Formula & Symmetry & System & experimental value & Method & ΔE$_{f}$ [eV atom⁻¹] \\
\hline
iridarsenite (IrAs$_{2}$) & - & - & - & LDA & -0.51 \\
D88 Ti$_{5}$Si$_{3}$ & - & - & formation enthalpy -577.8 kJ/mol, or -0.7486 eV/atom (hexagonal) & OFR2 & -0.77 \\
chalcopyrite AgGaS2 & I-42d & - & formation enthalpy -302.8 kJ/mol (298 K, EMF) & revPBE+D3 & -0.51 \\
chalcostibite CuSbS2 & Pnma & - & formation enthalpy -0.3288 eV/atom (powder, 298 K, EMF with a Cu+ solid electrolyte) & rVV10 & -0.29 \\
InCl$_{3}$ & C2/m & - & formation enthalpy -128.4 kcal/mol (298 K) & LAK & -1.53 \\
kagome Fe$_{3}$Sn$_{2}$ & - & - & - & RPBE & 0.03 \\
Heusler Rh$_{2}$CuSn & - & - & - & B3LYP & -0.42 \\
PdSe & P42/mbc & - & - & RPBE & -0.28 \\
Ruddlesden-Popper Ba$_{3}$Zr$_{2}$S$_{7}$ & P4$_{2}$/mnm & - & - & GGA-PBE & -1.91 \\
otavite (CdCO3) & R-3c & - & formation enthalpy -750.6 kJ/mol & r2SCAN+D3 & -1.52 \\
KAg2SbS4 & I-42m & - & - & revPBE & -0.36 \\
CsSCN & Pnma & - & formation enthalpy -50 kcal/mol (298 K, thiocyanate) & optB88-vdW & -0.57 \\
CdI2-type VCl2 & P-3m1 & - & formation enthalpy -452 kJ/mol, or -1.56 eV/atom (298 K) & HSE06+D3 & -1.86 \\
FeOCl & Pmmn & - & formation enthalpy -411 kJ/mol (powder, 298.15 K, HCl solution calorimetry) & vdW-DF2 & -1.31 \\
LaRh & Cmcm & - & formation enthalpy -113 kJ/mol (298 K, high temperature calorimetry) & r2SCANh & -0.85 \\
KCl & - & - & formation enthalpy -104.4 kcal/mol (NaCl type, 298 K) & revPBE & -1.94 \\
KFeO$_{2}$ & Pbca & - & formation enthalpy -1.79 eV/atom (298 K, thermochemical tables) & GGA-PBEsol & -1.53 \\
Co3Al2Si3O12 & Ia-3d & - & - & rev-vdW-DF2 & -2.29 \\
La$_{3}$Se$_{4}$ & I$\bar{4}$3d & - & formation enthalpy -1340 kJ/mol (298 K) & revPBE & -1.95 \\
In$_{2}$Te$_{3}$ & Imm2 & at the r2SCAN+rVV10 geometry & In2Te3 (F-43m): formation enthalpy -191.7 kJ/mol & RPA & -0.40 \\
La$_{5}$Si$_{3}$ & I4/mcm & - & - & LDA & -0.62 \\
BiNbO$_{4}$ & Pnna & - & - & HSEsol & -2.21 \\
CdCl2-type MnCl$_{2}$ & - & - & formation enthalpy -481 kJ/mol (trigonal, 298 K) & SCAN & -1.57 \\
magnesiochromite (MgCr$_{2}$O$_{4}$) & - & - & formation enthalpy -1784 kJ/mol (298.15 K, assessed experimental thermochemistry) & rVV10 & -2.42 \\
A-type Pr2O3 & P-3m1 & - & formation enthalpy -1833 kJ/mol, or -3.8 eV/atom (trigonal) & r2SCAN+D3 & -3.59 \\
CdSiP2 & I-42d & - & formation enthalpy -108.8 kJ/mol & r2SCAN-L & -0.26 \\
hexagonal CeCo3B2 & P6/mmm, hexagonal & - & - & AM05 & -0.55 \\
B1 CaTe & - & - & formation enthalpy -63 kcal/mol & revPBE & -1.64 \\
CuSe$_{3}$Br & Pmna & - & - & MS2 & -0.12 \\
Hg$_{3}$AsS$_{4}$Cl & P6$_{3}$mc & - & - & vdW-DF2 & -0.18 \\
BeAl2O4 & Pnma & - & formation enthalpy -3.404 eV/atom (orthorhombic) & r2SCANh & -3.26 \\
Eu$_{3}$S$_{4}$ & I$\bar{4}$3d & - & - & HSE06+D3 & -2.13 \\